Simulation summary

We ran r²SCAN on Fe3AlGe [R-3m] and found that its net magnetization is 0.00 μB/atom.
We ran HSE06 with spin-orbit coupling where it matters, at 300 K on Ag2ZnSnS4 [I-42m] and found that its HSE06 hole DOS mass is 1.33 m_e.
We ran HSE on Sr3Ta2O7 [I4/mmm] and found that its heat of formation is -2.88 eV per atom.
We ran r²SCAN on Ag2Te4O11 [P-1] and found that its incompressibility is 92 GPa.
When LiZnPS4 (301) [I-4] is calculated with r2SCAN+rVV10, the surface formation energy is 0.45 J/m^2.
When Zn2SnO4 [P4122] (put: acceptor, on: cation, density: saturated, kelvin: 300, level: hse06-edges) is calculated with py-sc-fermi, on r2SCAN's energies with HSE06's band edges, the log10 of the free hole concentration in cm⁻³ at room temperature is 0.60, the log₁₀(incorporated acceptor concentration/cm⁻³) is 19.2 and the electron chemical potential at room temperature measured from the top of the valence band is 1.21 eV.
We ran r2SCAN+D4 on HfCl [R-3m] and found that its heat of formation is -1.52 eV per atom.
When the (100) surface of Sc [Fm-3m] is calculated with r²SCAN, the work function φ is 3.17 eV. Experiment gives Sc (P63/mmc) a work function of 3.5 eV.
We ran r²SCAN on YAl [Cmcm] (spin polarization neglected) and found that its mean atomic volume is 25.6 Å3/atom.
When Ba2CaSb2 [P21/c] is calculated with r2SCAN+rVV10, the incompressibility is 29 GPa.
When antiperovskite La3AlN is calculated with r2SCAN+rVV10, the heat of formation is -0.91 eV per atom.
When Dy2SnS5 [Pbam] is calculated with the study of doping limits (r2SCAN, against HSE06's band edges), the n-type doping limit below the CBM is -0.65 eV and the E_pin(p-type) − E_VBM is 0.02 eV.
When SrCaS2 [P4/mmm] is calculated with r²SCAN, the density is 3.13 g/cm^3, the decomposition energy (negative if stable) is 32 meV/atom and the cohesive energy per atom is 4.88 eV per atom.
We ran r²SCAN on Pd8AgAu2 (112) [C2/m] and found that its work function φ is 5.19 eV.
We ran r2SCAN+U on CuZn7Ni8O16 [C2/m] and found that its net magnetization is 0.00 μB/atom.
We ran HSE on Ba3V4O13 [C2/c] and found that its calculated minimum direct energy gap is 4.62 eV.
When N_F in MgF2 [Pa-3] is calculated with r2SCAN, against HSE06's band edges, the donor ionization energy ΔED from the conduction band edge is 5.27 eV, the acceptor CTL w.r.t. VBM is 4.80 eV, the depth of the defect's deepest level from the nearer band edge is 4.59 eV, the peak emission energy Eem of the defect is 2.81 eV and the classical carrier capture barrier ΔEb is 0.99 eV.
When Ba12Ga3O4 (110) [Im-3] is calculated with r²SCAN (remark: on the first side of (110), next to Ba and Ga), the r2SCAN energy of H2 fragments coadsorbed on neighboring sites is -1.24 eV.
We ran rev-vdW-DF2 on ScHBr2 [P63/mmc] and found that its mean atomic volume is 19.2 Å3/atom.
We ran r²SCAN on Nb3N (111) [Pnma] and found that its surface formation energy is 2.65 J/m^2.
We ran r²SCAN on LaNiCuSn2 (112) [P4/nmm] (spin polarization neglected) and found that its work function φ is 3.95 eV.
When Tb5BS4 [I4/m] is calculated with r2SCAN+rVV10, the degree of elongation of the equilibrium particle shape is 1, the degree of flatness of the equilibrium particle shape is 1.01, the surface area fraction of the dominant form on the equilibrium crystal shape is 44 %, the area-weighted mean surface energy from the Wulff construction is 1.03 J/m^2, the ΔEf (5 nm particle) is -1.844 eV per atom and the Wulff crystal sphericity is 0.85.
We ran HSE on Ca8Zr3OsO16 [C2/m] and found that its calculated band gap is 2.33 eV.
We ran r²SCAN on Ca2V2O7 (001) [P-1] (remark: about 0.3 eV more on a face of like energy) and found that its E_vac − E_CBM (semilocal DFT) is 3.80 eV and its depth of the valence band maximum below the vacuum level in semilocal DFT is 7.13 eV.
When Ho2SiI2 [R-3m] is calculated with r2SCAN+D4, the modulus of rigidity is 15 GPa and the modulus of elasticity is 38 GPa.
We ran HSE on Cu3VO4 [I-42m] and found that its calculated minimum direct energy gap is 2.00 eV. In the lab, Cu3VO4 (I-42m) shows an optical gap of 1.17 eV (roughly, at an unstated temperature, by diffuse reflectance, on a powder).
We ran HSEsol on Ir7MoN16 [P1] and found that its heat of formation is 0.22 eV per atom.
We ran r²SCAN on SmPtAs [P63/mmc] and found that its heat of formation is -1.41 eV per atom.
When Ag3Sb4Te8 (010) [P2/m] is calculated with r2SCAN+rVV10 (remark: perhaps lowered by a distortion), the surface formation energy is 0.18 J/m^2.
When ScNbNi6 (0001) [P63/mmc] is calculated with RPBE (remark: on the ScNi3 side of (0001), with the saddle 0.07 eV below the gas), the activation barrier Ea for dissociating gaseous H2O on the surface, calculated with the RPBE functional is 0.00 eV.
When CsBeP [P4/nmm] is calculated with r²SCAN, the heat of formation is -0.44 eV per atom.
When ScTaO4 [C2/m] is calculated with G0W0 with spin-orbit coupling, the calculated band gap is 6.38 eV.